First-principles data

AlB3N2As2 in R3m | revTPSS (remark: doubtful: it includes the strain energy of another functional's geometry) | formation enthalpy -0.20 eV/atom
SnGe2SiO8 in Immm | MACE-MPA-0 (machine-learned potential) | formation enthalpy -1.98 eV/atom
RuAg2 in Fm-3m | PBE | largest local magnetic moment (spin contribution) 1.603 Bohr magnetons
KFeSe2 in C2/c, +1.5% biaxial strain in the (001) plane | PBE (remark: not the ground state) | longest K bond length in the first coordination shell 3.635 Å | out-of-plane strain normal to (001) -0.594 %
TiCo2Al in P4/mmm, +3% biaxial strain in the (110) plane | PBEsol | net spin moment 0.17 μ_B/atom; vs measured: unstrained TiCo2Al (Heusler): saturation moment per atom 0.185 μB
SiTi in Fm-3m, -1% biaxial strain in the (001) plane | r2SCAN | lowest ω_opt(Γ) (< 0 if imaginary) 393.0 cm⁻¹
body-centered cubic niobium | PBEsol | electronic DOS in a window of about ±0.2 eV centered on the Fermi energy 1.467 states/eV per atom | mean Fermi speed 5.796 10⁵ m/s
ordered GaP0.4As0.6 in Cm, +3% uniaxial strain along [100] | PBEsol | conduction-band effective mass 0.05 m0
pyrite-type ruthenium disulfide in Pa-3, at 6 GPa | PET-OMAD-S+D3(BJ) (machine-learned potential) | V/N 13.7 Å³ per atom; vs measured: RuS2 (Pa-3) at ambient pressure: volume 14.72 Å³/atom (diffraction)
ordered In0.25Ga0.75Se in P3m1, -1% biaxial strain in the (0001) plane | PBE+D3(BJ) | conduction-band effective mass 0.10 m0
Cu2GeHfO4 in P-3m1 | r2SCAN | V/N 13.6 Å³ per atom
MgCd2ZnO4 in Pmmm | r2SCAN | computed electronic band gap 0.53 eV